Calculated properties

[PBE] hexagonal Zr2PbO3 (space group P-6m2, No. 187), at 9 GPa: calculated VBM–CBM gap = 0.0 eV
[GW (G0W0@PBE)] rock-salt ZnO (space group Fm-3m), +1.5% shear strain between [110] and [001]: calculated VBM–CBM gap = 1.9 eV; vs observed: unstrained ZnO (wurtzite, P63mc): band gap = 3.37 eV (bulk)
[r2SCAN] trigonal MgCdTe2 (space group P3m1, No. 156), +1.5% biaxial strain in (0001), no Poisson relaxation: calculated VBM–CBM gap = 1.8 eV
[r2SCAN] PbSnO3 (space group Pm-3m), on the lattice of PbTiO3: calculated VBM–CBM gap = 3.5 eV; vs observed: unstrained PbSnO3 (Fd-3m): band gap = 2.8 eV (powder, UV-vis diffuse reflectance)